Within SevenNet-0 (machine-learned potential), monoclinic InGa3Al2N6 [Cm, #8] ((001) in-plane biaxial strain of -1.5%) is found to have a V/N of 11.8 Å^3/atom. Within MACE-MPA-0+D3(BJ) (machine-learned potential), rhombohedral cadmium metastannate (CdSnO3) [R32, #155] ((11-20) in-plane biaxial strain of +1.5%) is found to have a V/N of 13.3 Å^3/atom. cubic Eu2HgAl [Fm-3m, #225] was studied in PET-OMat-S (machine-learned potential), where its V/N equals 28.6 Å^3/atom. Within DFT (PBEsol), monoclinic ordered Cd0.25Mg0.75Te [Cm, #8] (remark: without LO-TO splitting) is found to have a top zone-centre optical mode of 275 cm⁻¹. Within PET-OMat-S (machine-learned potential), orthorhombic nickel monosilicide [Pnma, #62] ([100]–[010] shear strain: +3.38%) is found to have a strain energy per atom of 5.112 meV/atom and a shear component of the stress tensor of 3.997 GPa. hexagonal tricobalt nitride (Co3N) [P6_322, #182] was studied in DFT (PBE), where its density of states N(E) averaged over approximately E_F ± 0.2 eV equals 1.211 states/eV per atom, its spin polarization P close to the Fermi level equals -53.46 % and its maximum local spin moment equals 1.014 μ_B. tetragonal MgMn3Se4 [P-4m2, #115] was studied in DFT (PBEsol), where its magnetic moment equals 0.00 μB/atom. rock-salt titanium nitride [Fm-3m, #225] (-3% axial strain in the [001] direction) was studied in DFT (PBE) (remark: without LO-TO splitting), where its top zone-centre optical mode equals 597 cm⁻¹. Within PET-OMat-S (machine-learned potential), tetragonal zirconium monosulfide (ZrS) [P4/nmm, #129] is found to have a V/N of 18.1 Å^3/atom. As measured, ZrS (P4/nmm) has a volume of 19.88 Å³/atom (diffraction). GeSi5 [C2/m] was studied in DFT-LDA, where its V/N equals 20.1 Å^3/atom. Within PW91, LaGdO3 [P3m1] is found to have a magnetic moment of 1.40 μB/atom. Within optB86b-vdW, AlPb [R-3m] is found to have a density of states N(E) averaged over approximately E_F ± 0.2 eV of 0.475 states/eV per atom and an average Fermi velocity of 12.23 10⁵ m/s. Within PBE+D3(BJ), rhombohedral In4Al3P7 [R3m, #160] is found to have an effective mass of electrons of 0.11 m0. Within rev-vdW-DF2, AgGaO2 [P4/mmm] is found to have a ΔE_f of -0.82 eV atom⁻¹. hexagonal ordered Ni2Ge0.5Sn0.5 [P-6m2, #187] was studied in DFT (PBEsol), where its density of states N(E) averaged over approximately E_F ± 0.2 eV equals 0.622 states/eV per atom. rhombohedral NiSnS3 [R3m, #160] ([1-100]–[11-20] shear strain: +2.25%) was studied in rev-vdW-DF2, where its density of states N(E) averaged over approximately E_F ± 0.2 eV equals 0.498 states/eV per atom, its strain energy per atom equals 1.464 meV/atom and its shear component of the stress tensor equals 1.127 GPa. rhombohedral RbYS2 [R-3m, #166] ((11-20) in-plane biaxial strain of +1%) was studied in DFT (PBE), where its strain along the (11-20) plane normal equals -0.521 %. Within DFT (PBEsol), tetragonal Lu2CH2 [I-4m2, #119] is found to have a ΔE_f of -0.17 eV atom⁻¹. Within TPSS, trigonal ZrTaNb4N6 [P3m1, #156] ((0001) in-plane biaxial strain of +1.5%) is found to have a density of states N(E) averaged over approximately E_F ± 0.4 eV of 0.259 states/eV per atom. Within DFT (PBEsol), WVP2Br2 [P-6m2] (remark: doubtful) is found to have a density of states N(E) averaged over approximately E_F ± 0.2 eV of 0.832 states/eV per atom. hexagonal CaFCl [P6_3/mmc, #194] was studied in PET-OMAD-S (machine-learned potential), where its V/N equals 17.7 Å^3/atom. Experimentally, CaFCl (P4/nmm) has a volume of 17.23 Å³/atom (diffraction). Ni3PtSi4 [Pm] (-1.2% uniaxial strain along [001]) was studied in DFT (PBEsol), where its density of states N(E) averaged over approximately E_F ± 0.2 eV equals 0.263 states/eV per atom, its strain energy per atom equals 0.843 meV/atom and its uniaxial normal stress (compression negative) equals -1.943 GPa. Within CHGNet 0.3.0 (machine-learned potential), monoclinic ordered Si1.5Ge1.5N4 [Pm, #6] ((001) in-plane biaxial strain of +1%) is found to have a strain energy per atom of 1.825 meV/atom and a mean in-plane stress (negative in compression) of 2.504 GPa. tetragonal BaZnPF [P4/nmm, #129] was studied in SevenNet-0 (machine-learned potential), where its V/N equals 21.2 Å^3/atom. Experimentally, it has a volume of 20.42 Å³/atom (293 K, diffraction). Within DFT-LDA, orthorhombic GeSi2 [Imm2, #44] (at 0.5 GPa) is found to have a theoretical direct gap E_g,dir of 0.991 eV. Within DFT-LDA, C14 ScMn2 [P63/mmc] is found to have a V/N of 12.9 Å^3/atom. Within r²SCAN+D3(BJ), orthorhombic AlB6N7 [Fmm2, #42] (at 2 GPa) is found to have a longest Al–X distance (X = first-shell neighbor) of 1.742 angstrom and a ΔV/V_0 of -4.460 %. orthorhombic Ba3Ti2O7 [Fmm2, #42] (+2% equibiaxial strain in (001), other strain components zero) was studied in DFT (PBEsol), where its strain energy per atom equals 8.803 meV/atom and its mean in-plane stress (negative in compression) equals 5.018 GPa. triclinic Y2Ga2AlInN6 [P1, #1] (P1 ordered phase, 50% dissimilar pairs) was studied in r²SCAN+D3(BJ)-ATM, where its V/N equals 13.6 Å^3/atom. Within DFT (PBEsol), alpha-titanium ((0001) in-plane biaxial strain of -1%) is found to have a V/N of 16.5 Å^3/atom. In experiments on unstrained Ti (P63/mmc), the volume is 17.64 Å³/atom (diffraction). Within PET-OMat-S (machine-learned potential), trigonal HgZnSSe [P3m1, #156] (remark: without LO-TO splitting) is found to have a top zone-centre optical mode of 278 cm⁻¹. Within DFT (PBEsol), orthorhombic W2MoSi6 [C222, #21] ((001) in-plane biaxial strain of -2%) is found to have a longest W–X distance (X = first-shell neighbor) of 2.609 angstrom and a strain along the (001) plane normal of 1.339 %.